Simulation summary

Formula	Symmetry	Case	Theory	Calculated smallest direct gap [eV]	expt.
rock salt cesium chloride	Fm-3m, No. 225	+1% [110] uniaxial strain	GW (G₀W₀@PBE)	7.593	unstrained CsCl (Pm-3m): band gap = 8.3 eV
monoclinic HfO2	P21/c	+1.6% uniaxial strain along [010]	HSE06+D3(BJ)	5.733	unstrained HfO2 (monoclinic, P21/c): smallest direct gap = 5.61 eV (powder, 300 K, diffuse reflectance)
delafossite copper indium oxide	R-3m, No. 166	under biaxial strain of +0.75% in the (11-20) plane	PBEsol	0.634	-
PbCaHfSnO6	F-43m, No. 216	-	vdW-DF-C09	3.208	-